[rVV10] C14H14N4O6 (P-1), at p = 6 GPa (remark: without LO-TO splitting): highest-frequency Γ mode without LO–TO splitting = 3325 cm⁻¹
[DFT-r2SCAN] Cd2As3I (C2/c), (010)-plane biaxial strain: +1%: atomic volume = 27.5 A^3/atom; vs experiment: unstrained Cd2As3I (C2/c): volume = 26.35 Å³/atom (diffraction)